{"formula": "fluorite-type SrF2", "xc": "PET-MAD-S 1.6 (machine-learned potential)", "volume per atom [A^3/atom]": 16.2, "measured": "volume = 16.26 Å³/atom (diffraction)"}
{"formula": "Li2TaNbO6", "sg": "R3", "xc": "MACE-MPA-0 (machine-learned potential)", "volume per atom [A^3/atom]": 11.0}
{"formula": "LiNO2", "sg": "Imm2", "case": "(1 0 0) slab, 9.9-Å-thick slab", "xc": "PBEsol", "remark": "doubtful: it includes the strain energy of another functional's geometry", "surface energy σ [J/m2]": 0.14}
{"formula": "indium gallium aluminum nitride (InGa2Al3N6)", "sg": "P3m1", "case": "V_{Ga}^0 (site 1 of 2), calculated in a cell of 36 atoms", "xc": "PBE", "remark": "doubtful: the moment doesn't fit the electron count, so bands are partly filled on this k-mesh", "net spin magnetization integrated over the cell [Bohr magnetons]": 2.039, "largest single-site spin moment (m_max) [Bohr magnetons]": 0.686}
{"formula": "Te2S", "sg": "C2", "xc": "PBE+D3", "theoretical E_gap [eV]": 0.50}
{"formula": "ZrCl", "case": "S substituting for Cl in a sheet, 25% S", "xc": "PBE", "remark": "doubtful", "D(E) averaged from about 0.4 eV below to about 0.4 eV above E_F [states/eV per atom]": 0.374}
{"formula": "ordered HgS0.5Se0.5", "sg": "Cm", "case": "(0 1 0) slab, 8.5-Å-thick slab", "xc": "PBE", "theoretical E_gap [eV]": 0.96}
{"formula": "SbI3Cl8", "sg": "P-1", "xc": "PBE+D3(BJ)", "cell length a [Å]": 7.086, "unit-cell parameter b [Å]": 7.114, "c-axis lattice parameter [Å]": 7.686, "ρ [g/cc]": 3.429, "average nearest-neighbour interatomic distance [Å]": 2.444, "average nearest-neighbor distance for chlorine atoms [Å]": 2.410, "measured": "a = 7.09 Å (single crystal, single-crystal X-ray diffraction, on the paper's own axes)"}
{"formula": "copper tin oxide (CuSnO2)", "sg": "P4mm", "case": "2D sheet, 1 monolayer", "xc": "optB86b-vdW", "remark": "doubtful: the k-mesh, or the interpolation on it, may be too coarse", "D(E) averaged from about 0.2 eV below to about 0.2 eV above E_F [states/eV per atom]": 0.289}
{"formula": "Ga3Te2S", "case": "2D sheet", "xc": "GLLB-SC", "theoretical E_gap [eV]": 2.71}
{"formula": "Mo4TeS3Se4", "case": "2D sheet", "xc": "LDA", "remark": "doubtful", "hole effective mass (harmonic mean over directions) [m₀]": 0.636}
{"formula": "ordered PbS0.5Se0.5", "sg": "P4/mmm", "xc": "r2SCAN", "theoretical E_gap [eV]": 0.64, "measured": "PbS0.5Se0.5 (alloy, Fm-3m): band gap = 0.33 eV (300 K)"}
{"formula": "Al4TeSe2S", "sg": "P3m1", "case": "+0.75% biaxial strain in the (0001) plane, indexed on the ordered cell", "xc": "LDA", "theoretical widest gap in the density of states around E_F [eV]": 0.765, "theoretical ε(lowest unoccupied) − ε(highest occupied) [eV]": 0.765}
{"formula": "B1 HfN", "case": "(0 0 1) slab, 9.1-Å-thick slab", "xc": "revPBE", "remark": "doubtful: it includes the strain energy of another functional's geometry", "surface energy σ [J/m2]": 1.37}
{"formula": "titanium tin tantalum sulfide (TiSnTaS6)", "sg": "P3m1", "xc": "PBE+D3(BJ)", "cell length a [Å]": 3.458, "c-axis lattice parameter [Å]": 17.13}
{"formula": "AlBNAs", "sg": "R3m", "case": "(11-20) slab, 8.1-Å-thick slab", "xc": "PBEsol", "average nearest-neighbour interatomic distance [Å]": 1.732, "geometric slab thickness excluding atomic radii [Å]": 7.211, "minimum distance between any two atoms [Å]": 1.417}
{"formula": "tungsten molybdenum chromium carbide (W2MoCrC4)", "sg": "Pmm2", "xc": "r2SCAN", "heat of formation [eV/atom]": -0.09}
{"formula": "Ti2N2O", "sg": "Cmc2_1", "case": "(0 1 0) slab, 6.0-Å-thick slab", "xc": "PBEsol", "ionization potential [eV]": 4.83}
{"formula": "barium nickel arsenide (BaNi2As2)", "sg": "C2/m", "case": "(0 0 1) slab, 11.7-Å-thick slab", "xc": "PBEsol", "WF [eV]": 4.23}
{"formula": "zinc-blende CdSe", "xc": "PET-OMAD-S+D3(BJ) (machine-learned potential)", "Voigt–Reuss–Hill shear modulus [GPa]": 13.61, "Hill-averaged Young's modulus [GPa]": 37.77, "elastic constant C11 [GPa]": 66.12, "elastic constant C12 [GPa]": 51.42, "elastic constant C44 [GPa]": 20.53, "Voigt-Reuss-Hill Poisson ratio ν_VRH": 0.388, "measured": "CdSe (F-43m): Young's modulus = 53 GPa (film, on GaSb (211)B substrate, nanoindentation); CdSe (P63mc): shear modulus = 15.3 GPa, Poisson's ratio = 0.37"}
{"formula": "Ga5PAs2Sb2", "sg": "R3m", "xc": "PBE", "remark": "doubtful: it includes the strain energy of another functional's geometry", "heat of formation [eV/atom]": -0.23}
{"formula": "ordered W0.5Mo0.5Si2", "sg": "P2_1/m", "case": "Ge_{Si} (next to 2 Mo, 5 Si and 3 W), 1/16 substitution", "xc": "PBEsol", "energy of substitution [eV]": 0.72}
{"formula": "Au5CuSn6", "sg": "P-3m1", "case": "(10-10) surface, 11.2 Å film", "xc": "PBEsol", "D(E) averaged from about 0.2 eV below to about 0.2 eV above E_F [states/eV per atom]": 0.498}
{"formula": "cristobalite-type BPO4", "sg": "I-4", "case": "V_{B}^0, calculated in a cell of 48 atoms", "xc": "PBE0@PBE", "theoretical widest gap in the density of states around E_F [eV]": 6.545, "theoretical ε(lowest unoccupied) − ε(highest occupied) [eV]": 2.723, "net spin magnetization integrated over the cell [Bohr magnetons]": 3, "largest single-site spin moment (m_max) [Bohr magnetons]": 0.354}